Computed values

Within PBE, Pt3Co2Rh (P4/mmm) is found to have a length of lattice vector a of 2.714 Å, a c of 11.38 Å, a density of 15.97 g/cm^3, a ⟨dNN⟩ of 2.659 Å and a shortest interatomic distance d_min of 2.642 Å.

Within PBE, the Ge(As) defect (10-fold site) in AgCoAs4 (R-3m) (25% Ge) is found to have a length of lattice vector a of 4.163 Å, a c of 22.12 Å, a ⟨d⟩ from the doped site to its 10 NNs of 2.777 Å and a ΔV/V (per-atom volumes) of -0.916 %.

Within PBE, MoTiN2 (P63/mmc) is found to have a length of lattice vector a of 2.862 Å, a c of 11.17 Å, a density of 7.200 g/cm^3, a ⟨dNN⟩ of 2.154 Å and a shortest interatomic distance d_min of 2.145 Å.

ordered PbS0.5Se0.5 (P4/nmm) was studied in PBEsol, where its length of lattice vector a equals 4.245 Å, its c equals 12.03 Å, its density equals 8.047 g/cm^3, its ⟨dNN⟩ equals 2.956 Å and its shortest interatomic distance d_min equals 2.923 Å.

Within PBE+D3(BJ), WNbS4 (Cm) is found to have a length of lattice vector a of 11.91 Å, a unit-cell edge length b of 3.231 Å, a c of 5.610 Å, a density of 6.310 g/cm^3, a ⟨dNN⟩ of 2.417 Å and an interaxial angle β in the conventional cell of 99.06 deg.

TiMoSe2Te2 (P3m1) was studied in r2SCAN+D3(BJ), where its length of lattice vector a equals 3.508 Å and its c equals 13.38 Å.

Ge substituting for Al (4-fold site) in InGaAl2Se6 (Cm) (25% Ge) was studied in r²SCAN, where its length of lattice vector a equals 16.80 Å, its unit-cell edge length b equals 3.839 Å, its c equals 10.71 Å, its ⟨d⟩ from the doped site to its 4 NNs equals 2.503 Å and its ΔV/V (per-atom volumes) equals 1.007 %.

Al2Cu3Co (R-3m) was studied in PBEsol, where its length of lattice vector a equals 3.856 Å and its c equals 19.99 Å.

Within PBEsol, ordered Hf1.5Zr1.5N2 (Cm) is found to have a length of lattice vector a of 15.64 Å, a unit-cell edge length b of 3.213 Å, a c of 5.565 Å and an interaxial angle β in the conventional cell of 96.84 deg.

Bi substituting for S (site 6 of 6) in WMoS3Te (P3m1) (16.7% Bi) was studied in PBE+D3(BJ), where its length of lattice vector a equals 3.249 Å, its c equals 25.98 Å, its ⟨d⟩ from the doped site to its 3 NNs equals 2.939 Å and its ΔV/V (per-atom volumes) equals 4.560 %.

Within PBE, Ba2KAsBr2 (Amm2) is found to have a length of lattice vector a of 12.60 Å, a unit-cell edge length b of 4.644 Å and a c of 8.046 Å.

Al2CuAg (P4mm) was studied in LDA, where its length of lattice vector a equals 2.770 Å, its c equals 7.530 Å, its density equals 6.477 g/cm^3, its ⟨dNN⟩ equals 2.635 Å and its shortest interatomic distance d_min equals 2.524 Å.

Zn substituting for Cu in TiCuAl4 (I4/mmm) (1 in 4) was studied in PBEsol, where its length of lattice vector a equals 6.343 Å, its c equals 5.496 Å, its ⟨d⟩ from the doped site to its 10 NNs equals 2.683 Å and its ΔV/V (per-atom volumes) equals 0.833 %.

MnS (manganous sulfide) (R-3m) was studied in PBEsol, where its length of lattice vector a equals 3.572 Å and its c equals 8.645 Å.

Within r²SCAN, Cu substituting for Mg (site 2 of 2) in CdMg3O4 (P-4m2) (1 in 12) is found to have a length of lattice vector a of 3.345 Å, a c of 9.169 Å, a ⟨d⟩ from the doped site to its 4 NNs of 1.984 Å and a ΔV/V (per-atom volumes) of -0.296 %.

Mn substituting for Ni (site 1 of 2) in Pt2Ni3 (C2/m) (1 in 18) was studied in PBE, where its length of lattice vector a equals 8.278 Å, its unit-cell edge length b equals 3.744 Å, its c equals 5.868 Å, its ⟨d⟩ from the doped site to its 12 NNs equals 2.649 Å and its ΔV/V (per-atom volumes) equals 0.627 %.

Ga substituting for Ge (site 2 of 2) in SiGe5N8 (I-4) (10% Ga) was studied in PBE, where its length of lattice vector a equals 6.834 Å, its c equals 6.821 Å, its ⟨d⟩ from the doped site to its 4 NNs equals 1.907 Å and its ΔV/V (per-atom volumes) equals 0.911 %.

Within PBE+D3(BJ), VWS4 (P-6m2) is found to have a length of lattice vector a of 3.146 Å and a c of 11.84 Å.

Within PBEsol, V substituting for Mo in MoO3 (Pm-3m) (1 in 8) is found to have a length of lattice vector a of 3.774 Å, a ⟨d⟩ from the doped site to its 6 NNs of 1.873 Å and a ΔV/V (per-atom volumes) of -1.061 %.

Within r²SCAN, Sb substituting for Si in diamond cubic Si (Fd-3m) (6.25% Sb) is found to have a length of lattice vector a of 5.495 Å, a ⟨d⟩ from the doped site to its 4 NNs of 2.552 Å and a ΔV/V (per-atom volumes) of 3.054 %.

Within PBE, the S(P) defect (next to 1 Al and 3 In) in AlIn2P3 (P3m1) (1 in 12) is found to have a length of lattice vector a of 4.113 Å, a c of 10.10 Å, a ⟨d⟩ from the doped site to its 4 NNs of 2.586 Å and a ΔV/V (per-atom volumes) of 0.631 %.

ordered Ge0.125Si0.875 (P21/m) was studied in r²SCAN, where its length of lattice vector a equals 6.699 Å, its unit-cell edge length b equals 3.867 Å and its c equals 12.81 Å.

Within PBEsol, AlCoO3 (R-3) is found to have a length of lattice vector a of 4.802 Å, a c of 12.89 Å, a density of 5.180 g/cm^3, a ⟨dNN⟩ of 1.870 Å and a shortest interatomic distance d_min of 1.861 Å.

Within PBEsol, PdPtTe4 (P21/c) is found to have a length of lattice vector a of 6.598 Å, a unit-cell edge length b of 6.588 Å, a c of 6.568 Å, a density of 9.445 g/cm^3, a ⟨dNN⟩ of 2.706 Å and an interaxial angle β in the conventional cell of 90.83 deg.

Within PBEsol, PdCo6 (C2/m) is found to have a length of lattice vector a of 7.907 Å, a unit-cell edge length b of 3.535 Å, a c of 5.591 Å, a density of 9.871 g/cm^3, a ⟨dNN⟩ of 2.415 Å and an interaxial angle β in the conventional cell of 98.00 deg.

Within rev-vdW-DF2, SnSb2Te4 (R-3m) is found to have a length of lattice vector a of 4.367 Å and a c of 41.44 Å. Measurements on SnSb2Te4 (R-3m) find a = 4.296, c = 41.542 Å (powder X-ray diffraction at room temperature).

ordered GaTe0.5Se0.5 (P-3m1) was studied in PBE+D3(BJ), where its length of lattice vector a equals 3.929 Å, its c equals 16.23 Å, its density equals 5.297 g/cm^3, its ⟨dNN⟩ equals 2.511 Å and its average interlayer distance d equals 8.114 Å.

The Sn(Sb) defect (next to 2 Al and 2 Ga) in ordered Ga0.25Al0.75Sb (P-4m2) (1 in 16) was studied in LDA, where its length of lattice vector a equals 4.310 Å, its c equals 12.30 Å, its ⟨d⟩ from the doped site to its 4 NNs equals 2.617 Å and its ΔV/V (per-atom volumes) equals -0.010 %.

An ultrathin sheet of LaCI was studied in PBEsol, where its length of lattice vector a equals 4.102 Å, its unit-cell edge length b equals 7.550 Å and its distance between the outermost atomic planes equals 7.280 Å.

Within PBEsol, the Sn(As) defect (next to 1 Al and 3 Ga) in CuPt-ordered Ga0.5Al0.5As (R3m) (1 in 14) is found to have a length of lattice vector a of 4.035 Å, a c of 19.93 Å, a ⟨d⟩ from the doped site to its 4 NNs of 2.587 Å and a ΔV/V (per-atom volumes) of 1.807 %.

Ge substituting for As (site 2 of 2) in Al4PAs3 (Pmm2) (1 in 12) was studied in r²SCAN, where its length of lattice vector a equals 3.976 Å, its unit-cell edge length b equals 7.977 Å, its c equals 5.628 Å, its ⟨d⟩ from the doped site to its 4 NNs equals 2.448 Å and its ΔV/V (per-atom volumes) equals 0.322 %.

Nb substituting for Si (site 1 of 2) in HfZrSi2O8 (Cm) (1 in 6) was studied in PBEsol, where its length of lattice vector a equals 12.27 Å, its unit-cell edge length b equals 3.786 Å, its c equals 6.495 Å, its ⟨d⟩ from the doped site to its 6 NNs equals 2.038 Å and its ΔV/V (per-atom volumes) equals 3.369 %.